First-principles data

HISS predicts that the (101) surface of Zr3RuFe2 (P4/mmm) (9.0 Å film) has a theoretical band gap of 0.00 eV.

v2-sregTM predicts that a two-dimensional crystal of beta-copper monoiodide (P-3m1) (3-layer stack) has a hole mass (harmonic mean over directions) of 0.600 m_e.

DFT-PBEsol gives the (0 0 1) surface of V<sub>4</sub>AgTe<sub>8</sub> (F-43m) (10.9 Å thick film) a surface energy of 0.38 J/m².

PBEsol+DMFT gives a neutral B vacancy (site 2 of 2) in LaFe<sub>3</sub>B<sub>4</sub>O<sub>12</sub> (R32) (supercell of 40 atoms) (remark: not the ground state) a largest lasting moment of a d shell in the paramagnet of 4.722 μB and a largest instantaneous moment of a d shell of 4.747 μB.

DFT-PBEsol predicts that YInN2 (Pmmm) has a shear modulus (Hill average) of 98.76 GPa, a Young's modulus (Hill average) of 248.6 GPa, a highest zone-centre vibration of the computed cell of 564.3 cm⁻¹, a Poisson's ratio (Hill average) of 0.259, a longitudinal speed of sound in a polycrystal of 6.511 km/s and a transverse speed of sound in a polycrystal of 3.715 km/s.

DFT-PBEsol predicts that MgLaIrSi2 (I-4m2) has a formation energy of -0.74 eV per atom.

DFT-PBEsol gives an Al-on-In substitution in Nb<sub>3</sub>In (Pm-3n) (1/8 substitution) a substitution energy of -0.71 eV.

DFT-HSE06 predicts that Cl substituting for S in β-HgS (F-43m) (6.25% Cl) has a theoretical widest gap near the Fermi level of 0.340 eV and a theoretical gap between filled and empty levels of 0.000 eV. Measurements on HgS (F-43m) find an optical gap of 0.54 eV (film, absorption edge from transmission and reflection).